Calculated properties

## InAl4P5 in I-4
r2SCAN+rVV10, at 300 K with vibrations results
volume at 300 K with vibrations by r2SCAN: 21.45 Å³ per atom

## LaPd3Se4 in Pm-3n
r2SCAN, at 300 K with vibrations results
volume at 300 K with vibrations by r2SCAN: 22.36 Å³ per atom

## Os11IrSi12 in P1
r2SCAN, at 300 K with vibrations results
volume at 300 K with vibrations by r2SCAN: 13.55 Å³ per atom

## NiCd in Fd-3m
r2SCAN, at 300 K with vibrations results
volume at 300 K with vibrations by r2SCAN: 15.46 Å³ per atom
expt.: volume 15.41 Å³/atom (293 K, diffraction)